Simulation summary

La₂Te₂S (R-3m, No. 166) by r²SCAN+D3(BJ) (remark: without LO-TO splitting) -> highest phonon wavenumber at q = 0 (without LO–TO splitting) 209 cm-1
Ca₄NAsTe (Cmcm, No. 63) by PET-OMat-S (machine-learned potential) (remark: without LO-TO splitting) -> highest phonon wavenumber at q = 0 (without LO–TO splitting) 467 cm-1
TaWS2Te2 (P3m1) by rVV10 (remark: without LO-TO splitting) -> highest phonon wavenumber at q = 0 (without LO–TO splitting) 354 cm-1
WAlO₄ (Cmmm, No. 65), (001) in-plane biaxial strain of -2% by PBEsol (remark: without LO-TO splitting) -> highest phonon wavenumber at q = 0 (without LO–TO splitting) 915 cm-1
orthorhombic CuGeO3 (Pmma), -0.5% uniaxial strain along [010] by r²SCAN+D3(BJ) (remark: not the ground state; without LO-TO splitting) -> highest phonon wavenumber at q = 0 (without LO–TO splitting) 867 cm-1; vs experiment: unstrained CuGeO3 (orthorhombic, non-dimerized, Pmma): highest zone-centre phonon = 890.9 cm⁻¹ (single crystal, inelastic neutron scattering)
Sc₄CS₃ (Cmmm, No. 65) by PET-MAD-S 1.6 (machine-learned potential) (remark: without LO-TO splitting) -> highest phonon wavenumber at q = 0 (without LO–TO splitting) 465 cm-1
HOF (P2₁2₁2₁, No. 19) by PET-OMat-S+D3(BJ) (machine-learned potential) (remark: without LO-TO splitting) -> highest phonon wavenumber at q = 0 (without LO–TO splitting) 3151 cm-1
Ag₂CdGeTe₄ (I-42m, No. 121) by PET-MAD-S 1.6+D3(BJ) (machine-learned potential) (remark: without LO-TO splitting) -> highest phonon wavenumber at q = 0 (without LO–TO splitting) 221 cm-1
Si3Ge3N8 (R-3m) by HISS+SOC (remark: without LO-TO splitting) -> highest phonon wavenumber at q = 0 (without LO–TO splitting) 993 cm-1
Ge₆SiC (P3m1, No. 156), (0001) in-plane biaxial strain of -1.5% by GFN1-xTB (tight binding) (remark: without LO-TO splitting) -> highest phonon wavenumber at q = 0 (without LO–TO splitting) 517 cm-1
Cs3KLi2P2 (Pm), +3.38% shear strain between [001] and [010] by r²SCAN+D4 (remark: without LO-TO splitting) -> highest phonon wavenumber at q = 0 (without LO–TO splitting) 521 cm-1
potassium calcium bromide (Cmcm, No. 63), ε_biax = -2.25% in the (001) plane, all other strains zero by HSE06 (remark: without LO-TO splitting) -> highest phonon wavenumber at q = 0 (without LO–TO splitting) 219 cm-1